Simulation summary

1. RbVO2F2 (space group Pnma, #62): PBE+U magnetic moment per atom 0.00 μB per atom
2. alpha-Fe, Fmmm input geometry: revPBE magnetic moment per atom 2.19 μB per atom; vs measured: saturation moment per atom = 2.22 μB (ground state)
3. Cd3Mn2Te5 (space group R-3m, #166), ferromagnetic (10-10) planes stacked antiferromagnetically: DFT (PBE) magnetic moment per atom 0.00 μB per atom
4. NiAs-type CrSb, ferromagnetic: DFT-LDA magnetic moment per atom 1.25 μB per atom
5. Mn2HgS3 (space group Imm2), spins ferromagnetic: r2SCAN meta-GGA magnetic moment per atom 1.67 μB per atom
6. MnHfO3 (space group R3c), +0.75% biaxial strain in the (0001) plane: PBEsol+U magnetic moment per atom 0.00 μB per atom
7. La2FeAlO6 (space group R-3, #148): rSCAN magnetic moment per atom 0.50 μB per atom
8. Fe2CoPd2Ni3 (space group C2/m, #12): rev-vdW-DF2 magnetic moment per atom 1.24 μB per atom
9. A-site-ordered spinel CuGaCr4S8, +2% strain along the [111] axis, no transverse cell relaxation: DFT (PBE) magnetic moment per atom 0.85 μB per atom
10. antiperovskite MgCCo3 (space group Pm-3m, #221): DFT (PBE) magnetic moment per atom 0.19 μB per atom
11. Ba3MnO4F (space group C2/c, #15): r2SCAN meta-GGA magnetic moment per atom 0.44 μB per atom
12. Li3Os3PdO8 (space group R-3m, #166): DFT (PBEsol) magnetic moment per atom 0.21 μB per atom
13. NiTa2O6 (space group P-1, #2), +2% biaxial strain in (001), no Poisson relaxation: DFT (PBEsol) magnetic moment per atom 0.22 μB per atom
14. Mn2SnS4 (space group Cmmm, #65), ε_biax = +2.4% in the (001) plane: DFT (PBE) magnetic moment per atom 0.00 μB per atom
15. Co2NiAl (space group P-6m2): MS2 magnetic moment per atom 0.92 μB per atom
16. FeCl2 (space group C2/m, #12), ε_biax = -3% in the (001) plane: DFT (PBEsol) (remark: not the ground state) magnetic moment per atom 0.00 μB per atom; vs measured: unstrained FeCl2 (R-3m): saturation moment per atom = 1.467 μB (single crystal, in a saturating field, 4.2 K, saturation magnetisation above the metamagnetic transition)
17. Mn2CuCoGe2 (space group P-6m2, #187): PW91 magnetic moment per atom 0.99 μB per atom
18. TiVO4 (space group I-4m2): DFT (PBE) magnetic moment per atom 0.17 μB per atom
19. cubic perovskite BaRuO3 (space group Pm-3m, #221), +2% [111] uniaxial strain: HSE06 hybrid DFT (remark: doubtful) magnetic moment per atom 0.40 μB per atom; vs measured: unstrained BaRuO3 (3C cubic perovskite, Pm-3m): saturation moment per atom = 0.16 μB
20. TiNbO4 (space group Pca21), -3.6% biaxial strain in the (100) plane, other dimensions held: DFT (PBE) magnetic moment per atom 0.07 μB per atom
21. FeB-type MnB, 4.5 GPa: DFT-LDA magnetic moment per atom 0.76 μB per atom; vs measured: MnB (Pnma) at ambient pressure: saturation moment per atom = 0.96 μB (extrapolated to 0 K)
22. Cr2F5 (space group C2/c, #15), -2.25% strain along the [010] axis, no transverse cell relaxation: revPBE magnetic moment per atom 1.00 μB per atom
23. CrFePtNi (space group Pmm2, #25), ε_biax = -0.75% in the (100) plane: DFT (PBEsol) magnetic moment per atom 0.00 μB per atom
24. MgCoSiO4 (space group Pnma): PBE+U magnetic moment per atom 0.00 μB per atom